* B2PSb (space group R3m), +3% uniaxial strain along [0001]: PBEsol G_VRH 105.7 GPa, polycrystalline Young's modulus (Hill) 243.3 GPa, elastic stiffness coefficient c11 275.6 GPa, elastic stiffness coefficient c12 50.49 GPa, elastic stiffness coefficient c13 28.46 GPa, elastic stiffness coefficient c33 280.2 GPa
* rhombohedral CuScO2: r2SCAN CBM effective mass 0.70 m_e
* rosiaite (lead metaantimonate): PET-OMAD-S (machine-learned potential) G_VRH 42.57 GPa, polycrystalline Young's modulus (Hill) 111.4 GPa, elastic stiffness coefficient c11 214.6 GPa, elastic stiffness coefficient c12 108.0 GPa, elastic stiffness coefficient c13 56.41 GPa, elastic stiffness coefficient c33 97.60 GPa
* hexagonal hafnium diboride: LDA density of electronic states g(E) within roughly 0.2 eV on either side of the Fermi level 0.101 states/eV per atom
* rock-salt zinc monoselenide: r²SCAN+D3(BJ) (remark: doubtful) density of electronic states g(E) within roughly 0.2 eV on either side of the Fermi level 0.180 states/eV per atom
* B2NP (space group Amm2, #38): PBE+D3(BJ) K0 164 GPa
* CdF2 (cadmium difluoride) (space group P42/mnm, #136): PBE calculated Eg (direct) 2.847 eV; vs expt.: CdF2 (Fm-3m): smallest direct gap = 8.4 eV
* SiGe (space group P-6m2, #187): PBE calculated Eg (direct) 0.436 eV